Crystal	Symmetry	Case	measured	Theory	Remark	Highest optical phonon frequency at Γ [1/cm]
hexagonal LiI (lithium iodide)	P6₃/mmc	-	LiI (Fm-3m): highest zone-centre phonon = 144 cm⁻¹ (film, far-infrared transmission)	GGA-PBEsol	without LO-TO splitting	263
MgPb5SSe5	P2/m	+4.5% biaxial strain in the (001) plane	-	PET-OMat-S (machine-learned potential)	without LO-TO splitting	188
monoclinic AlB₃P₃As	Pm	-	-	GFN1-xTB (tight binding)	without LO-TO splitting	711
orthorhombic ordered W₀.₅Mo₀.₅Rh	Pmmm	-	-	GGA-PBEsol	without LO-TO splitting	243
Co2RhNi3Mg6	Immm	-	-	r²SCAN	without LO-TO splitting	347
monoclinic ordered Sn₀.₂₅Si₀.₇₅	Cm	biaxially strained by +3% in the (001) plane	-	SevenNet-0 (machine-learned potential)	without LO-TO splitting	411
rhombohedral Cu-Ni-Sn compound CuNiSn₄	R-3m	-	-	LDA	without LO-TO splitting	162
tetragonal ordered Hf₀.₅Zr₀.₅CoAs	P-4m2	-	-	PBEsol+U	without LO-TO splitting	269
rhombohedral InGa₃Al₃N₇ (indium gallium aluminum nitride)	R3m	-	-	r²SCAN	without LO-TO splitting	842
tetragonal ordered BaSr₀.₅Ca₀.₅Sb	P-4m2	-	-	GGA-PBEsol	without LO-TO splitting	172
rhombohedral TaV₂MoO₆ (tantalum vanadium molybdenum oxide)	R3	-	-	r²SCAN	doubtful; without LO-TO splitting	688
tetragonal CsNaCdSe₂ (cesium sodium cadmium selenide)	I-4m2	-	-	PET-OMAD-S (machine-learned potential)	without LO-TO splitting	242
NbCo4Al	F-43m	+1.5% uniaxial strain along [001], other dimensions held	-	r²SCAN	without LO-TO splitting	387
tetragonal Sc-Zr-In-Ga compound ScZrInGa	P4mm	-	-	SevenNet-l3i5 (machine-learned potential)	doubtful: it relaxed to a cell whose proportions differ from the given one's by over 8%; without LO-TO splitting	190
monoclinic BaBiO3	C2/m	-1% biaxial strain in the (001) plane	unstrained BaBiO3 (breathing-distorted perovskite, C2/m): highest zone-centre phonon = 565 cm⁻¹ (Raman scattering)	SevenNet-l3i5 (machine-learned potential)	without LO-TO splitting	471
L12 ZrPt3	Pm-3m	+0.75% biaxial strain in the (001) plane	-	HSE	without LO-TO splitting	170
orthorhombic Ag₂GeTe₂S	Cmc2₁	-	-	r²SCAN	without LO-TO splitting	314
cubic RbKHgTe (rubidium potassium mercury telluride)	F-43m	-	-	AM05	without LO-TO splitting	111
monoclinic GaBr₂I	C2/m	at a pressure of 2 GPa	-	HSE06+D3	without LO-TO splitting	319
CrCu3	Pm-3m	-	-	GGA-PBEsol	not the ground state; without LO-TO splitting	264
monoclinic ordered Sc₀.₅In₀.₂₅Al₀.₂₅N	Cm	-	-	PET-OMat-S (machine-learned potential)	without LO-TO splitting	627
rhombohedral Ca-Mg-Ga compound Ca₂MgGa₃	R-3m	-	-	GGA-PBEsol	without LO-TO splitting	307
MoSi2-type Ti2Pd	I4/mmm	-	-	r²SCAN	without LO-TO splitting	319
LaSBr	Pmmn	on the lattice of DySBr	-	rVV10	without LO-TO splitting	296